First-principles data

TaTi3C4 in Pm-3m, No. 221 was studied in DFT-PBEsol, where its volume equals 10.2 Å³/atom. CaMg2As2 in P-3m1 was studied in PET-OMAD-S (machine-learned potential), where its volume equals 22.9 Å³/atom. Experimentally, it has a volume of 23.26 Å³/atom (diffraction). Within GFN1-xTB (tight binding), cubic BAs in F-43m (at 3 GPa) is found to have a volume of 12.8 Å³/atom. As measured, BAs (F-43m) at ambient pressure has a volume of 13.63 Å³/atom (diffraction). zinc-blende BP in F-43m, No. 216 (under 10 GPa pressure) was studied in SevenNet-l3i5+D3(BJ) (machine-learned potential), where its volume equals 10.8 Å³/atom. Measurements on BP (F-43m) at ambient pressure find a volume of 11.68 Å³/atom (diffraction). Within Stillinger-Weber (force field), zinc-blende CdS in F-43m (+3.6% uniaxial strain along [111]) is found to have a volume of 25.4 Å³/atom. In the lab, unstrained CdS (F-43m) shows a volume of 24.81 Å³/atom (diffraction). Within DFT-r2SCAN, LaB6 in Pm-3m, No. 221 (biaxial ε∥ = -2.4%, (001) plane) is found to have a volume of 9.8 Å³/atom. In experiments on unstrained LaB6 (Pm-3m), the volume is 10.26 Å³/atom (diffraction). AlB2N2P in P3m1, No. 156 (biaxial ε∥ = -1.5%, (0001) plane) was studied in DFT-PBE, where its volume equals 9.5 Å³/atom. Within DFT-PBEsol, RuRh in P-3m1, No. 164 is found to have a volume of 13.4 Å³/atom. KYS2 in R-3m, No. 166 (biaxial ε∥ = +1.5%, (0001) plane) was studied in SevenNet-l3i5+D3(BJ) (machine-learned potential), where its volume equals 25.7 Å³/atom. In the lab, unstrained KYS2 (R-3m) shows a volume of 25.54 Å³/atom (293 K, diffraction). Within optB86b-vdW, Ag3Sn in P-3m1 is found to have a volume of 19.4 Å³/atom. Experiment gives Ag3Sn (Pmmn) a volume of 18.49 Å³/atom (diffraction). Mg2SiO4 in Fd-3m, No. 227 (under 5 GPa pressure) was studied in revTPSS, where its volume equals 9.3 Å³/atom. Measurements on Mg2SiO4 (Fd-3m) at ambient pressure find a volume of 9.36 Å³/atom (diffraction). TiSiO4 in F-43m, No. 216 was studied in rigid-ion Morse (force field), where its volume equals 20.0 Å³/atom.